First-principles data

Compound	Space group	System	measured	Theory	Result
B19 TiAu	-	-	ordered moment = 0.15 μB (for Ti, at 2 K, by neutron diffraction, on a polycrystal)	r2SCAN meta-GGA	mean density of states in a window of roughly ±0.2 eV centred on E_F 0.739 states/eV per atom; mean Fermi velocity ⟨v_F⟩ 3.648 10⁵ m/s; spin polarization near the Fermi level 11.88 %; maximum site-projected spin moment 0.991 μB
tetragonal FePd2Cu	P4/mmm	under uniaxial strain of +1.5% in the [001] direction	-	optPBE-vdW	computed energy gap 0.00 eV
rhombohedral TiRu2Al	R-3m	in the unit cell of MnRu2Al	-	r2SCAN meta-GGA	computed energy gap 0.00 eV
tetragonal AgHg2ScSe4	I-42m	-	-	SevenNet-l3i5 (machine-learned potential)	Voigt–Reuss–Hill shear modulus 9.74 GPa; Young's modulus (Voigt–Reuss–Hill average) 27.02 GPa; second-order elastic constant C11 48.46 GPa; second-order elastic constant C12 36.76 GPa; second-order elastic constant C13 35.82 GPa; second-order elastic constant C33 46.00 GPa